- Cd2TeS in P4/mmm: SevenNet-l3i5 (machine-learned potential) bulk modulus B0 62 GPa
- fluorite-type nickel disilicide: GGA-PBE bulk modulus B0 144 GPa
- CaCdSi2O6 in #15: SevenNet-l3i5 (machine-learned potential) bulk modulus B0 74 GPa
- sodium bismuth titanate in #99: LDA bulk modulus B0 118 GPa
- ordered Mg0.25Cd0.75Se0.5Te0.5 in #156: PET-OMat-S (machine-learned potential) bulk modulus B0 39 GPa
- ordered W0.5Mo0.5Te2 in #187: rev-vdW-DF2 bulk modulus B0 40 GPa
- TiSiC2 in #156: MACE-MPA-0 (machine-learned potential) bulk modulus B0 176 GPa
- bismuth antimonate in #65: MACE-MPA-0 (machine-learned potential) bulk modulus B0 145 GPa
- silver in #225: GGA-PBEsol bulk modulus B0 119 GPa [observed: bulk modulus = 103.6 GPa (single crystal, from (C11+2C12)/3, ultrasonic)]
- GaYN2 in #156: PET-OMAD-S (machine-learned potential) bulk modulus B0 127 GPa
- HO in #92: SevenNet-l3i5+D3(BJ) (machine-learned potential) bulk modulus B0 17 GPa [observed: bulk modulus = 13.6 GPa (solid)]
- MgNiO2 in C2/m: GGA-PBE (remark: doubtful) bulk modulus B0 169 GPa
- HfIr3 in Pm-3m: GGA-PBE bulk modulus B0 280 GPa [observed: bulk modulus = 279 GPa (powder, high-pressure X-ray diffraction)]
- LuGaAl2O6 in R3: SevenNet-l3i5 (machine-learned potential) bulk modulus B0 184 GPa
- Nb3Ti2Ge3 in #193: PET-OMat-S (machine-learned potential) bulk modulus B0 158 GPa
- ordered ZnS0.5Se0.5 in #156: GGA-PBE bulk modulus B0 63 GPa